{"compound": "K2PuCl6", "space_group": "C2/m", "method": "PBEsol", "mean atomic volume [A^3/atom]": 30.0, "experiment": "volume 31.14 Å³/atom (diffraction)"}
{"compound": "HfZr2S3Se3", "space_group": "R3", "method": "PET-OMAD-S+D3(BJ) (machine-learned potential)", "formation energy per atom [eV per atom]": -1.51}
{"compound": "Ta2SnO6", "space_group": "C2/c", "system": "Ge substituting for Sn, 1 in 4", "method": "HSE06", "remark": "doubtful: the cells may differ in a second way, such as a distortion that only some of them made, so their differences needn't come from the stated change", "average distance from the dopant site to its 4 nearest neighbors [Å]": 2.141}
{"compound": "Ti3PtSi4", "space_group": "Pm", "system": "W replacing Ti (site 3 of 3), 1 in 12", "method": "r2SCAN", "density of states within about 0.4 eV of the Fermi energy [states/eV per atom]": 0.547}
{"compound": "CsAgTeS3", "space_group": "P21/c", "system": "Mg replacing Ag, 1 in 4", "method": "PBEsol", "computed occupied-unoccupied gap [eV]": 0.000}
{"compound": "ZrNi2Al5", "space_group": "C2/m", "system": "Sc replacing Zr, 1 in 4", "method": "OFR2", "density of states within about 0.4 eV of the Fermi energy [states/eV per atom]": 0.332}
{"compound": "Ca2Al2O5", "space_group": "Ima2", "system": "Pd substituting for Ca, 25% Pd", "method": "HSE06", "computed largest gap near E_F [eV]": 2.445, "computed occupied-unoccupied gap [eV]": 2.445, "total magnetic moment per cell [μB]": 2, "maximum atom-resolved spin moment [μB]": 1.354}
{"compound": "cubic boron arsenide", "system": "Co replacing B, 1 in 27", "method": "r2SCAN+rVV10", "substitution energy [eV]": 2.00}
{"compound": "Mg3MnO4", "space_group": "I4/mmm", "system": "(100) slab, 8.5 Å film", "method": "BEEF-vdW", "remark": "not the ground state", "conduction band minimum below the vacuum level [eV]": 2.47}
{"compound": "Sr5Ga5Bi", "space_group": "P-6m2", "system": "In replacing Bi, 1 in 4", "method": "r2SCAN", "substitution energy [eV]": 1.14}
{"compound": "RbTlCdSe2", "space_group": "C2/m", "system": "(010) slab, 8.8 Å film", "method": "r2SCAN", "remark": "doubtful: it includes the strain energy of another functional's geometry", "γ_surf [J m-2]": 0.30}
{"compound": "Ti2V2AlN3", "space_group": "P63/mmc", "system": "S replacing N (next to 6 Ti), 16.7% S", "method": "SG4", "density of states within about 0.4 eV of the Fermi energy [states/eV per atom]": 0.611}
{"compound": "Ni3Si (trinickel silicide)", "space_group": "Pm-3m", "system": "In replacing Ni, 1 in 24", "method": "r2SCAN-L", "density of states within about 0.4 eV of the Fermi energy [states/eV per atom]": 0.524}
{"compound": "Y2Ag2Mg2Ga", "space_group": "Cm", "method": "r2SCAN", "mean atomic volume [A^3/atom]": 21.9}
{"compound": "wurtz-stannite Cu2CdSiS4", "system": "Ge replacing S (site 3 of 3), 6.25% Ge", "method": "optB88-vdW", "computed occupied-unoccupied gap [eV]": 0.315}
{"compound": "CaWO4 (calcium tungstate)", "space_group": "I41/a", "system": "Mg replacing W, 1 in 8", "method": "PBEsol", "total magnetic moment per cell [μB]": 4, "maximum atom-resolved spin moment [μB]": 0.710}